Calculated properties

Within Stillinger-Weber (force field), Hg4TeSe3 (P-43m) is found to have a shear modulus (Hill average) of 17.40 GPa, a Young's modulus (Hill average) of 46.68 GPa, a highest zone-centre vibration of the computed cell of 210.7 cm⁻¹, an energy of mixing from HgSe and HgTe in the F-43m structure of 6.603 meV/atom, a Poisson's ratio (Hill average) of 0.341 and a longitudinal speed of sound in a polycrystal of 2.965 km/s.
Within GGA-PBEsol, a (10-10) slab of Pb6S5Se (P-3m1) (7.4-Å-thick slab) is found to have an electron affinity of 4.2 eV.
A (110) slab of FePt2Hg (P4/mmm) (8.1-Å-thick slab) was studied in DFT-LDA, where its work function equals 4.8 eV.
Within PET-MAD-S 1.6+D3(BJ) (machine-learned potential), In6TeSe2S3 (Cm) is found to have an energy of formation of -0.7 eV per atom.
A neutral Sb-on-Se antisite (next to 3 Sb) in a sheet of BiSbSe3 (under +1.5% of biaxial strain in its plane, 35-atom cell) was studied in HSE (remark: doubtful), where its electron affinity equals 5.8 eV.
Measurements on Fe (Im-3m) find a volume of 11.70 Å³/atom (8 K, diffraction). Within MACE-MPA-0 (machine-learned potential), Fe (Fm-3m) is found to have a volume of 10 Å³ per atom.
A neutral Nb-on-Ti antisite (site 2 of 2) in Ti2NbVO8 (P1) (36-atom cell) was studied in r²SCAN (remark: doubtful: the moment doesn't fit the electron count, so bands are partly filled on this k-mesh), where its net spin moment of the cell equals 6.852 μB and its largest spin moment on one atom equals 1.345 μB.
Within SCAN, a neutral Ge antisite on the Pt site (site 3 of 5) in Pt7PdGeSi7 (Pm) (32-atom supercell, elemental reference states) (remark: doubtful: it includes the strain energy of another functional's geometry) is found to have a defect formation energy of 3.4 eV.
A (100) slab of Sc3CoC4 (Immm) (5.1-Å-thick slab) was studied in PW91, where its density of states within about 0.2 eV of the Fermi level equals 0.878 states/eV per atom.
A neutral Al antisite on the P site in GaAlPSb (R3m) (periodic cell with 28 atoms) was studied in GGA-PBEsol, where its density of states within about 0.4 eV of the Fermi level equals 0.211 states/eV per atom.
Within HSE, a 2D form of Sb3InGa2Se6Te3 (remark: doubtful: it includes the strain energy of another functional's geometry) is found to have an energy of mixing from SbGaSe2Te and SbInSe2Te as such sheets of -1.841 meV/atom.
A (0001) slab of SnGe (R-3m) (7.1 Å slab, dangling bonds saturated with H) was studied in PBE+D3, where its electron affinity equals 4.4 eV.